Calculated properties

With HSE06@PBE, we obtain for the (11-20) surface plane of NaYAsBr (space group R3m) (12.4 Å film) an E<sub>vac</sub> − E<sub>CBM</sub> of 2.2 eV.
With LDA, we obtain for the (001) surface of FeB-type TiSi (space group Pnma) (7.5 Å film) a density of states within about 0.2 eV of the Fermi energy of 1.009 states/eV per atom.
With PBEsol, we obtain for ordered SnTe<sub>0.5</sub>Se<sub>0.5</sub> (space group P4/mmm) (remark: doubtful) an arithmetic mean of the Voigt and Reuss shear moduli of 30.61 GPa, an isotropic Young's modulus in the Voigt–Reuss–Hill (VRH) scheme of 76.94 GPa, an isotropic Poisson ratio (VRH) of 0.257, a v<sub>L</sub> (polycrystal) of 3.814 km/s, a polycrystalline transverse sound velocity of 2.182 km/s and a θ<sub>D</sub> from elastic constants of 235.8 K.
With LDA, we obtain for HfGeSi<sub>2</sub>O<sub>8</sub> (space group I-4m2) (remark: doubtful: the cell and its end members may not have kept one structure) a formation energy referenced to the I41/amd phases of HfSiO<sub>4</sub> and GeSiO<sub>4</sub> of 48.07 meV/atom.
Calculations on Co<sub>3</sub>Al<sub>4</sub> (space group C2/m) with PBEsol yield a min. internuclear distance of 2.360 Å.
With PBE, we obtain for a H<sub>i</sub>[0] center in MoCrB<sub>8</sub> (space group C2/m) (30-atom cell) a maximum host-atom displacement Δr<sub>max</sub> of 0.436 Å.
Calculations on ordered Zn<sub>0.75</sub>Cd<sub>0.25</sub>Te<sub>0.5</sub>Se<sub>0.5</sub> (space group Cmm2) with mBJ yield a theoretical max. energy gap near E<sub>F</sub> of 1.939 eV and a theoretical energy gap between occupied and unoccupied states of 1.939 eV.
Calculations on a S<sub>Ti</sub>[0] center in 1T-titanium disulfide (27-atom cell) with LDA (remark: doubtful: the average over energy may be far from the value at the Fermi level itself, and can even change the other way) yield a density of states within about 0.4 eV of the Fermi energy of 0.192 states/eV per atom.
With rVV10, we obtain for filled skutterudite LaFe<sub>4</sub>P<sub>12</sub> a density of states within about 0.4 eV of the Fermi energy of 0.308 states/eV per atom.
Calculations on the (001) surface of CuS2 (space group Pa-3) (11.4 Å film) with PET-OMAD-S (machine-learned potential) yield a γ<sub>surf</sub> of 0.3 J/m^2.
With PBE+D3(BJ), we obtain for Ga substituting for Zn in ZnSiSb2 (space group R3m) (1 in 7) an energy of substitution of -0.2 eV.
With LDA, we obtain for VPtSSe3 (space group Pm) (remark: doubtful: it includes the strain energy of another functional's geometry) a formation enthalpy of -0.5 eV per atom.
Calculations on ordered Ta<sub>0.5</sub>Nb<sub>0.5</sub>WS<sub>4</sub> (space group Pmm2) with r2SCAN+D3(BJ) yield a cell volume per atom of 19 Å³/atom.
Calculations on a S<sub>Ge</sub> center (site 1 of 3) in ordered Si<sub>0.5</sub>Ge<sub>0.5</sub> (space group P3m1) (1 in 12) with r2SCAN yield a theoretical energy gap between occupied and unoccupied states of 0.000 eV.
With B3LYP, we obtain for tetragonal strontium nickel molybdate a theoretical max. energy gap near E<sub>F</sub> of 3.102 eV, a theoretical energy gap between occupied and unoccupied states of 3.102 eV and a maximum spin magnetic moment on a single atom of 1.686 μ_B. In experiments on it, the ordered moment is 1.92 μB (for Ni, 2 K, neutron powder diffraction). In experiments on Sr2NiMoO6 (I4/m), the band gap is 2.1 eV (nanostructure, optical absorption).
With PBEsol, we obtain for ordered HfSn<sub>0.5</sub>Ge<sub>0.5</sub>O<sub>4</sub> (space group Immm) (remark: doubtful: it includes the strain energy of another functional's geometry) a formation energy referenced to the Cmmm phases of HfGeO<sub>4</sub> and HfSnO<sub>4</sub> of 3.065 meV/atom.